1. hexagonal KNbS<sub>2</sub> in P6<sub>3</sub>/mmc: r²SCANh total magnetic moment per atom 0.00 μB per atom
2. orthorhombic Ir<sub>5</sub>LaSi<sub>2</sub> in Immm: r2SCAN meta-GGA volume per atom 16.3 A^3/atom
3. hexagonal BLuSi in P-6m2: r2SCAN meta-GGA bulk elastic modulus 141 GPa
4. monoclinic Fe<sub>5</sub>Li<sub>4</sub>Ni<sub>2</sub>O<sub>12</sub> in P2<sub>1</sub>: r²SCANh (remark: the magnetic order is undecided) total magnetic moment per atom 0.35 μB per atom
5. monoclinic B<sub>2</sub>BeNa<sub>2</sub>O<sub>5</sub> in C2/c: an optimally tuned hybrid (PBE-based) min. direct gap minus E<sub>g</sub> (optimally tuned hybrid DFT) 0.06 eV, tuned fraction of short-range exact exchange 38.0 %, Wannier spread Ω of the orbital used for tuning 0.90 Å²
6. trigonal Be<sub>2</sub>CaN<sub>2</sub> in P-3m1: r2SCAN meta-GGA volume per atom 9.1 A^3/atom [expt.: Be2CaN2 (I4/mcm): volume 10.64 Å³/atom (diffraction)]
7. rhombohedral Au<sub>6</sub>Pd(0001) in R-3m: the study of adsorption in HSE06 (starting from r²SCAN's structures) HSE06 adsorption energy of H 0.126 eV, E<sub>ads</sub> of CO (HSE06) -0.77 eV, HSE06-calculated ΔE_H* − ΔE_CO* 0.90 eV
8. cubic Al<sub>2</sub>Hf<sub>6</sub>N in Fm-3m, single nickel impurity atom: r2SCAN meta-GGA enthalpy of solution of Ni 0.32 eV, solution energy of Ni referenced to its chemical potential at saturation 1.49 eV, misfit volume of Ni -4.1 Å³
9. monoclinic Ga<sub>3</sub>IrY<sub>2</sub> in Cm: r²SCAN+rVV10 computed E<sub>gap</sub> 0.00 eV
10. tetragonal As<sub>4</sub>HgIn<sub>2</sub>Si in I-42m: HSE06+D3 volume per atom 25.1 A^3/atom
11. monoclinic Cu<sub>2</sub>SSe<sub>2</sub>Sn in Cc: r²SCAN+rVV10 total magnetic moment per atom 0.00 μB per atom
12. 2H-CuO<sub>2</sub>Y in P6<sub>3</sub>/mmc: HSE06 hybrid DFT E<sub>f</sub> -2.53 eV/atom
13. triclinic La<sub>36</sub>Mo<sub>5</sub>O<sub>72</sub>S in P-1: r2SCAN meta-GGA total magnetic moment per atom 0.00 μB per atom
14. Tb2Ir2Si in C2/c, (11-1) surface: r2SCAN meta-GGA surface formation energy 1.34 J/m²
15. orthorhombic O<sub>2</sub>SrZn in Pnma, C at an interstitial site (C<sub>i</sub>): r2SCAN meta-GGA E<sub>b</sub> of one added C atom -4.06 eV, ΔV<sub>rel</sub>(C_i) 11.9 Å³, net cell magnetic moment change ΔM for one added C atom 2 μ_B
16. tetragonal CaGeLi<sub>2</sub>O<sub>4</sub> in I-42m, start: HSE06: G0W0@HSE06 minimum direct energy gap E<sub>g</sub> from HSE06-based G₀W₀ 7.72 eV, E<sub>g</sub>^dir − E<sub>g</sub> (HSE06+G0W0) 0.04 eV
17. MnSb2O6 in P-31m: r2SCAN meta-GGA largest site-resolved magnetic moment 4.32 μ_B, μ<sub>0M</sub> 0.00 T, energy advantage of parallel spin alignment over the best alternative arrangement -7 meV per magnetic atom [expt.: saturation moment per atom 0.5444 μB (powder, in a saturating field, 2.4 K, pulsed-field magnetisation up to 25 T); MnSb2O6 (P321): ordered moment 4.12 μB (for Mn, 6 K, neutron powder diffraction)]
18. monoclinic CdPSb in C2: HSE06+D3 volume per atom 25.0 A^3/atom
19. orthorhombic AlCdSSb in Pca2<sub>1</sub>: G0W0@r²SCAN computed fundamental band gap from G₀W₀ 2.15 eV
20. tetragonal Ge<sub>2</sub>Ir<sub>2</sub>La in P4/nmm: r²SCAN+rVV10 crystallographic density D<sub>x</sub> 11.99 g/cc, energy above the convex hull of competing phases -62 meV atom⁻¹, cohesive energy 6.38 eV/atom, total density of states (TDOS) at E<sub>F</sub> 0.52 per eV per atom
21. orthorhombic La<sub>5</sub>RuSn<sub>2</sub> in Pbam: r²SCAN+rVV10 E<sub>f</sub> -0.71 eV/atom
22. wurtzite-kesterite Cu<sub>2</sub>S<sub>4</sub>SiZn: r2SCAN meta-GGA volume per atom 17.9 A^3/atom [expt.: Cu2S4SiZn (Pmn21): volume 18.26 Å³/atom (296 K, diffraction)]
23. orthorhombic GaNO<sub>2</sub>Zn<sub>2</sub> in Cmc2<sub>1</sub>, O self-interstitial (O<sub>i</sub>): r²SCAN, against HSE06's band edges donor level below the CBM 0.80 eV, E<sub>A</sub> − E<sub>V</sub> 2.54 eV, distance of the deepest charge transition level from the closer band edge 0.80 eV
24. tetragonal Ag<sub>6</sub>O<sub>8</sub>SSi in I4<sub>1</sub>/amd: r²SCANh E<sub>f</sub> -1.09 eV/atom
25. monoclinic Cu<sub>2</sub>GeS<sub>2</sub>Te<sub>2</sub>Zn in C2: HSE06 with spin-orbit coupling where it matters, at 300 K HSE06 hole DOS mass 0.63 m_e
26. monoclinic O<sub>6</sub>PdV<sub>2</sub> in C2/c: r2SCAN meta-GGA crystallographic density D<sub>x</sub> 4.03 g/cc, energy above the convex hull of competing phases 21 meV atom⁻¹, cohesive energy 5.42 eV/atom
27. ZnZr6N3 in P21/m, (30-1) surface: r2SCAN meta-GGA work function φ 3.87 eV
28. cubic AuNb<sub>6</sub>Re(100) in Pm-3: r2SCAN meta-GGA (remark: on the Nb side of (100), next to Nb) r2SCAN H<sub>2</sub>O* dissociation barrier 0.28 eV, r²SCAN co-adsorption energy of adjacent H<sub>2</sub>O fragments -2.30 eV, H<sub>2</sub>O dissociation TS energy (r2SCAN) -0.648 eV
29. monoclinic Ni<sub>3</sub>RuSi<sub>4</sub> in Pm: r2SCAN meta-GGA E<sub>f</sub> -0.53 eV/atom
30. MgCdZn2Te4 in I-4, neutral Te vacancy: r²SCAN+rVV10 ΔM<sub>tot</sub> per vacancy 0.00 μ_B
31. beta-Mn-type Al<sub>2</sub>CMo<sub>3</sub>(310): r2SCAN meta-GGA work function φ 4.36 eV
32. orthorhombic In<sub>2</sub>O<sub>5</sub>Pb in Cmcm: HSE06 hybrid DFT computed direct band gap 1.86 eV, computed band gap including spin-orbit coupling 1.70 eV, crystallographic density D<sub>x</sub> 7.26 g/cc, energy above the convex hull of competing phases 31 meV atom⁻¹